Simulation summary

Crystal & Symmetry & System & Method & Remark & Result & lab value \\
\hline
WNbC & P3m1 & - & DFT-PBEsol & - & a 3.078 Å; cell parameter along the c axis 4.754 Å; ρ 12.29 g/cm³; mean nearest-neighbour distance 2.133 Å; d$_{min}$(Nb–first shell) 2.167 Å; maximum distance from Nb to its first-shell neighbors 2.167 Å & - \\
InSb5Al2N8 & I-4m2 & - & PET-OMat-S (machine-learned potential) & without LO-TO splitting & highest Γ-point phonon frequency 620 cm^-1 & - \\
Hf3S4Se2 & P-3m1 & +2% biaxial strain in the (0001) plane, other dimensions held & rev-vdW-DF2 & - & strain energy E$_s$ 9.189 meV/atom; average in-plane stress (σ$_{xx}$ + σ$_{yy}$)/2 (tensile > 0) 3.070 GPa & - \\
GaIn$_2$AlO$_6$ & R3 & - & MACE-MPA-0 (machine-learned potential) & - & volume 11 Å³ per atom & - \\
NiCo$_4$Ru$_3$ & Amm2 & - & DFT (LDA) & - & DOS near E$_F$ (about ±0.2 eV) 1.205 states/eV per atom; near-E$_F$ spin polarization -4.79 %; largest local spin magnetic moment μ$_{spin}$ 1.422 μ_B & - \\
Nb$_2$TaZr$_2$N$_5$ & Imm2 & - & SevenNet-l3i5 (machine-learned potential) & - & volume 11 Å³ per atom & - \\
InBiGaAlSb4 & Aem2 & -3% biaxial strain in the (100) plane & MS2 & - & DOS near E$_F$ (about ±0.4 eV) 0.268 states/eV per atom & - \\
rocksalt VN & Fm$\bar{3}$m & - & DFT-PBE & - & DOS near E$_F$ (about ±0.2 eV) 0.844 states/eV per atom; Fermi velocity averaged over the Fermi surface 4.310 10⁵ m/s; isotropic shear modulus μ (Hill approximation) 158.1 GPa; VRH-averaged elastic modulus E 405.9 GPa; elastic stiffness constant C$_{11}$ 610.0 GPa; elastic stiffness constant C$_{12}$ 165.2 GPa & shear modulus 159 GPa (isotropic average), Young's modulus 357 GPa (NaCl type); VN (Fm-3m): C11 533 GPa (film, line-focus acoustic microscopy), C12 135 GPa (film, line-focus acoustic microscopy) \\
Nb$_2$GeO$_6$ & P$\bar{3}$m1 & - & DFT-PBEsol & - & ρ 6.156 g/cm³; mean nearest-neighbour distance 2.043 Å; a 3.573 Å; cell parameter along the c axis 8.647 Å; average of the 8 shortest interatomic distances from the Ge site 2.340 Å & - \\
Zr$_2$BiNaO$_6$ & R3 & at 4 GPa & DFT-PBE & - & hole conductivity effective mass (directional harmonic mean) 2.475 m0 & - \\
monoclinic In$_2$GaAlSbAs$_3$ & Cm & -4.5% uniaxial strain along [100] & B3LYP & doubtful: the step to a band edge, which was taken from another method's bands, may not hold here & computed band-gap energy 0.8 eV & - \\
B1 InN & - & - & DFT-PBE & - & volume 13 Å³ per atom & InN (P63mc): volume 15.39 Å³/atom (diffraction) \\
wolframite-type TaScO$_4$ & - & - & DFT-PBE & - & computed minimum direct energy gap 3.981 eV & - \\
SnMnCu$_2$ & Cmcm & -1.5% biaxial strain in the (100) plane & DFT (LDA) & - & total magnetic moment per atom 0.9 μ_B/atom & unstrained SnMnCu2 (Fm-3m): saturation moment per atom 1.028 μB (saturation magnetisation) \\
Zr$_2$GeSiO$_8$ & I$\bar{4}$ & - & MACE-MPA-0+D3(BJ) (machine-learned potential) & - & volume 10 Å³ per atom & - \\
Al$_3$B$_4$N$_7$ & Cm & - & rVV10 & - & average electron effective mass 0.47 m0 & - \\
Ni$_5$Pt$_4$Fe$_2$Mn & P4mm & +1.5% uniaxial strain along [001] & PET-OMat-S (machine-learned potential) & - & volume 13 Å³ per atom & - \\
ZrPbO$_3$ & Amm2 & +2% uniaxial strain along [010] & DFT-PBE & - & average electron effective mass 0.36 m0 & - \\
trigonal Te & - & +0.75% uniaxial strain along [11-20] & PBE+D3(BJ) & - & lowest zone-centre optic mode frequency (negative when imaginary) 78.25 cm^-1 & - \\
ScGe2SbTe5 & P3m1 & - & rev-vdW-DF2 & - & volume 29 Å³ per atom & - \\
HgCl$_2$ & - & two-dimensional crystal & DFT-r2SCAN & - & mean nearest-neighbour distance 2.529 Å; thickness d from the bottommost to the topmost atom 3.089 Å; a 4.005 Å; average of the 2 shortest interatomic distances from the Cl site 2.529 Å & - \\
WInO$_3$ & Pm$\bar{3}$m & +1.5% uniaxial strain along [001] & DFT-PBEsol & - & ρ 9.188 g/cm³; mean nearest-neighbour distance 2.145 Å; d$_{min}$(In–first shell) 2.791 Å; maximum distance from In to its first-shell neighbors 2.817 Å; strain averaged over the two transverse directions -0.345 % & - \\
AlGa$_2$PAs$_2$ & P3m1 & - & HSE06@PBE & - & computed band-gap energy 1.5 eV & - \\
MgTa2O6 & P42/mnm & -0.8% uniaxial strain along [001] & DFT-PBE & - & hole conductivity effective mass (directional harmonic mean) 1.925 m0 & - \\